Tl3Al3P3SbAs2 (space group P31m), at 2 GPa; DFT-PBE; theoretical band gap: 0.19 eV
Ni (space group Fm-3m), +1.6% uniaxial strain along [001], other dimensions held; SCAN; theoretical band gap: 0.00 eV; vs experimental value: unstrained Ni (Fm-3m): band gap 0 eV (a metal, no gap)